Calculated properties

We ran PET-MAD (a learned potential that was trained on r2SCAN), at its own relaxed structure and not DFT's on rock salt BaO and found that its volume is 21.3 Å³ per atom.
When C15 ZrZn2 (space group Fd-3m) is calculated with BEEF-vdW, the longitudinal speed of sound is 5.00 km/s, the transverse speed of sound is 2.89 km/s and the Debye temperature is 371 K. Experimentally, ZrZn2 (Fd-3m) has a Debye temperature of 327 K (cubic Laves phase, MgCu2 type, polycrystal, calorimetric, at 0 K, zero field).
We ran LAK on cubic O7P2Si (space group Pa-3) (remark: without LO-TO splitting) and found that its top optical phonon is 1365 cm⁻¹. Experimentally, it has a highest zone-centre phonon of 1234 cm⁻¹ (cubic, polycrystal, Ag mode, Raman spectroscopy).
We ran vdW-DF-cx on strontianite (CO3Sr) (space group Pnma) and found that its elastic constant C33 is 106 GPa, its elastic constant C44 is 38.5 GPa and its elastic constant C66 is 26.8 GPa.
We ran PBE+D3 on cubic KO3Ta (space group Pm-3m) (remark: the highest of several) and found that its LO phonon at Γ is 782 cm⁻¹.
When AsCV2 MAX phase is calculated with MS2, the longitudinal speed of sound is 7.64 km/s, the transverse speed of sound is 4.41 km/s and the Debye temperature is 639 K. Experimentally, AsCV2 (P63/mmc) has a Debye temperature of 444 K (211 MAX phase, calorimetric).
We ran vdW-DF3-opt2 on cubic O3Sc2 (space group Ia-3) and found that its isotropic shear modulus is 82.6 GPa, its isotropic Young's modulus is 214 GPa, its isotropic Poisson's ratio is 0.298, its elastic constant C11 is 276 GPa, its elastic constant C12 is 127 GPa and its elastic constant C13 is 127 GPa. In the lab, it shows a shear modulus of 90.5 GPa (on a polycrystal), a Young's modulus of 228 GPa (polycrystal, 99.8% dense, ultrasonic pulse-echo) and a Poisson's ratio of 0.288 (polycrystal, 99.8% dense, ultrasonic pulse-echo).
When Cd2Re2O7 (space group Fd-3m) is calculated with r2SCANh, the volume is 12.1 Å³ per atom. As measured, it has a volume of 12.13 Å³/atom (diffraction).